{"compound": "BaCeO3", "space_group": "Pm-3m", "expt.": "BaCeO3 (Pnma): volume = 17.11 Å³/atom (diffraction)", "method": "r2SCAN+rVV10", "volume [Å3/atom]": 17.4}
{"compound": "GaGe₂₆Te₂₇", "space_group": "Fm3̄m", "method": "HSEsol", "volume [Å3/atom]": 25.8}
{"compound": "Cu₁₆Hg₇MnGe₈S₃₂", "space_group": "Cm", "method": "DFT (r2SCAN)", "volume [Å3/atom]": 19.8}
{"compound": "NdRhIn₂", "space_group": "Cmcm", "method": "r2SCAN+rVV10", "volume [Å3/atom]": 22.2}
{"compound": "KYMnWO₆", "space_group": "P2₁", "method": "r2SCAN+U", "volume [Å3/atom]": 12.6}
{"compound": "Zn16Se15Br", "space_group": "Cm", "method": "DFT-PBEsol", "volume [Å3/atom]": 22.9}
{"compound": "Pb₁₆AuZr₁₅O₄₈", "space_group": "P1", "method": "DFT (r2SCAN)", "volume [Å3/atom]": 14.5}
{"compound": "LaPd₂In₂", "space_group": "P2₁/m", "method": "DFT (r2SCAN)", "volume [Å3/atom]": 21.6}
{"compound": "CoSbSe", "space_group": "P2/m", "method": "DFT (LDA)", "volume [Å3/atom]": 17.8}
{"compound": "Ag₂SiTe₂Se", "space_group": "Cmc2₁", "method": "DFT (r2SCAN)", "volume [Å3/atom]": 28.4}
{"compound": "AgBiS2", "space_group": "R-3m", "expt.": "AgBiS2 (P-3m1): volume = 22.79 Å³/atom (diffraction)", "method": "optB86b-vdW", "volume [Å3/atom]": 22.0}
{"compound": "Y₂PtSn", "space_group": "P2₁/m", "method": "DFT (r2SCAN)", "volume [Å3/atom]": 25.1}
{"compound": "ErFe₈Al₄", "space_group": "I4/mmm", "method": "DFT (r2SCAN)", "volume [Å3/atom]": 13.9}
{"compound": "La₂Rh₄In₃", "space_group": "Cmce", "method": "DFT (r2SCAN)", "volume [Å3/atom]": 20.6}
{"compound": "TiCr₂AlC₂", "space_group": "P6₃/mmc", "method": "DFT (r2SCAN)", "volume [Å3/atom]": 11.1}
{"compound": "Y₃BiO₇", "space_group": "Cmcm", "method": "r2SCANh", "volume [Å3/atom]": 13.7}
{"compound": "CsCuZrSe3", "space_group": "Cmcm", "expt.": "volume = 26.32 Å³/atom (153 K, diffraction)", "method": "DFT (r2SCAN)", "volume [Å3/atom]": 27.1}
{"compound": "CdAsP", "space_group": "I2₁2₁2₁", "method": "DFT (r2SCAN)", "volume [Å3/atom]": 23.9}
{"compound": "Mg₂Ga₄Ge", "space_group": "I4/mmm", "method": "r2SCAN+rVV10", "volume [Å3/atom]": 18.6}
{"compound": "Cs₁₆Ag₇Nd₈SnBr₄₈", "space_group": "Fm3̄m", "method": "DFT-PBEsol", "volume [Å3/atom]": 36.3}
{"compound": "Ga3AlP4", "space_group": "P-43m", "method": "hybrid DFT (HSE06)", "volume [Å3/atom]": 20.4}
{"compound": "MgZr₄N₅", "space_group": "I4/m", "method": "DFT (r2SCAN)", "volume [Å3/atom]": 11.8}
{"compound": "double perovskite Sr₂CeIrO₆", "expt.": "volume = 14.07 Å³/atom (diffraction)", "method": "r2SCANh", "volume [Å3/atom]": 14.0}
{"compound": "NdNiP₂", "space_group": "I4̄m2", "method": "DFT (r2SCAN)", "volume [Å3/atom]": 17.7}
{"compound": "CaBeO₂", "space_group": "P2₁2₁2₁", "method": "hybrid DFT (HSE06)", "volume [Å3/atom]": 10.1}
{"compound": "K₁₆Si₈PoSe₇S₁₆", "space_group": "Cm", "method": "r2SCAN+rVV10", "volume [Å3/atom]": 28.4}
{"compound": "Ca₃TeO₆", "space_group": "P2₁/c", "method": "r2SCAN+rVV10", "volume [Å3/atom]": 12.8}
{"compound": "Gd₂SeBr₂", "space_group": "R3̄m", "method": "r2SCAN+D4", "volume [Å3/atom]": 28.6}
{"compound": "Ag₃₂HfZr₇Se₃₂", "space_group": "I4̄2m", "method": "HSEsol", "volume [Å3/atom]": 25.3}
{"compound": "HgCd₂Se₂S", "space_group": "P3m1", "method": "hybrid DFT (HSE06)", "volume [Å3/atom]": 28.0}
{"compound": "Y₆C₂N", "space_group": "C2/m", "system": "non-spin-polarized", "method": "DFT (r2SCAN)", "volume [Å3/atom]": 22.3}
{"compound": "Sc3SbTe2", "space_group": "Immm", "method": "r2SCAN+rVV10", "volume [Å3/atom]": 25.3}